ZrLiCsF<sub>6</sub> (P312) / PBEsol / volume per atom: 18.5 A^3/atom
ordered Ta<sub>0.75</sub>Nb<sub>0.25</sub>CoGe (P-43m) / rVV10 / volume per atom: 16.0 A^3/atom
In2CO (R-3m) / BEEF-vdW / volume per atom: 15.5 A^3/atom
SrCuSF (P4/nmm) / LDA / volume per atom: 15.6 A^3/atom [measured: volume 16.94 Å³/atom (diffraction)]
AgLiO<sub>2</sub> (Pmna) / HSE12s+SOC / volume per atom: 11.3 A^3/atom
ordered Cd<sub>0.25</sub>Zn<sub>0.75</sub>S<sub>0.75</sub>Te<sub>0.25</sub> (Cm), [100] axis strained uniaxially by -1.5% / PET-OMAD-S (machine-learned potential) / volume per atom: 22.5 A^3/atom
ordered LaP<sub>0.25</sub>As<sub>0.25</sub>Sb<sub>0.5</sub> (P2/m) / N12 / volume per atom: 30.3 A^3/atom
Ni<sub>2</sub>Fe<sub>2</sub>PdCr (Imm2) / r2SCAN (remark: not the ground state; doubtful: two programs disagree under PBEsol) / volume per atom: 12.8 A^3/atom
cubic Laves phase Cr<sub>2</sub>Nb, [110] axis strained uniaxially by -2.4% / r2SCAN / volume per atom: 13.7 A^3/atom [measured: unstrained Cr2Nb (Fd-3m): volume 14.13 Å³/atom (diffraction)]
Sn<sub>2</sub>C<sub>9</sub>Si (P3m1) / PET-MAD-S 1.6 (machine-learned potential) / volume per atom: 9.6 A^3/atom
ThAg<sub>2</sub>Rb<sub>2</sub>S<sub>4</sub> (C2/m) / PBEsol / volume per atom: 25.5 A^3/atom
CaMg<sub>3</sub> (Fm-3m) / vdW-DF / volume per atom: 26.4 A^3/atom
BaPt2As2 (I4/mmm) / PET-OMAD-S (machine-learned potential) / volume per atom: 21.2 A^3/atom
PbHf<sub>2</sub>As<sub>3</sub> (P-4m2) / HSE06 / volume per atom: 20.7 A^3/atom
ordered Hg<sub>0.5</sub>Mg<sub>0.5</sub>C<sub>2</sub>N<sub>2</sub>S<sub>2</sub> (I-4) / r²SCAN+SOC / volume per atom: 20.4 A^3/atom
ordered Rb<sub>0.25</sub>K<sub>0.5</sub>Na<sub>0.25</sub>Br (P2/m), (001) in-plane biaxial strain of -1.5% / rev-vdW-DF2 / volume per atom: 34.9 A^3/atom
In<sub>2</sub>LiAgSe<sub>4</sub> (I-4) / PET-OMat-S (machine-learned potential) / volume per atom: 28.0 A^3/atom
NiAs-type ScTe, [1-100] axis strained uniaxially by -1% / PET-MAD-S 1.6 (machine-learned potential) / volume per atom: 25.6 A^3/atom
VMg<sub>4</sub>SbAs<sub>6</sub> (Cm) / PBEsol / volume per atom: 26.0 A^3/atom
Co<sub>2</sub>B (I4/mcm), at 8 gigapascals / r2SCAN / volume per atom: 8.4 A^3/atom [measured: Co2B (I4/mcm) at ambient pressure: volume 8.85 Å³/atom (diffraction)]
TiGeO<sub>4</sub> (Cmmm) / r2SCAN / volume per atom: 9.9 A^3/atom
Zn6S5Te (Cm), -1% uniaxial strain along [010] / HSE06 / volume per atom: 21.3 A^3/atom
CsNaS (P4/nmm) / AM05 / volume per atom: 30.3 A^3/atom [measured: volume 30.43 Å³/atom (diffraction)]
Ta<sub>2</sub>Sr<sub>3</sub>O<sub>8</sub> (R-3m) / LDA / volume per atom: 14.7 A^3/atom
ordered LaOBr<sub>0.25</sub>Cl<sub>0.25</sub>I<sub>0.5</sub> (I4mm) / MACE-MPA-0 (machine-learned potential) / volume per atom: 25.6 A^3/atom
AuCaLa<sub>3</sub> (Pm-3m) / vdW-DF-cx / volume per atom: 39.8 A^3/atom
Ru<sub>6</sub>TaW (P-6m2) / r2SCAN / volume per atom: 14.3 A^3/atom
Hf2VPt (P4/mmm) / rev-vdW-DF2 / volume per atom: 17.6 A^3/atom
ordered KAl<sub>0.5</sub>Ga<sub>0.5</sub>S<sub>2</sub> (C2) / r2SCAN / volume per atom: 27.0 A^3/atom
AlBNP (Pmc2<sub>1</sub>) / vdW-DF2 / volume per atom: 12.1 A^3/atom
GaCoRuTi (F-43m), at 2 gigapascals / HISS / volume per atom: 12.6 A^3/atom
K2NiF4-type Ca<sub>2</sub>SiO<sub>4</sub>, [110] axis strained uniaxially by +0.8% / MACE-MPA-0+D3(BJ) (machine-learned potential) / volume per atom: 10.7 A^3/atom [measured: unstrained Ca2SiO4 (P21/c): volume 12.38 Å³/atom (diffraction)]